Ga3Ni2 [P-3m1] by GGA-PBE -> cell volume per atom 14.2 Å^3/atom [experimental value: volume = 13.89 Å³/atom (diffraction)]
ZnIn6SnN8 [P3m1] by GFN1-xTB (tight binding) -> cell volume per atom 16.2 Å^3/atom